Calculated properties

| Compound | Space group | Theory | Result |
|---|---|---|---|
| YbNbN2 | R-3m | the Hubbard-I limit (on PBEsol, with multiplets scaled to measurement) | f-ion valence in the Hubbard-I approximation 3; valence-band-to-f charge-transfer energy in the Hubbard-I approximation 1.0 eV |
| rhombohedral Yb2P | No. 166 | the Hubbard-I limit (on PBEsol, with multiplets scaled to measurement) | f-ion valence in the Hubbard-I approximation 2 |
| cubic SmN | No. 225 | the Hubbard-I limit (on PBEsol, with multiplets scaled to measurement) | f-ion valence in the Hubbard-I approximation 3; valence-band-to-f charge-transfer energy in the Hubbard-I approximation 3.3 eV |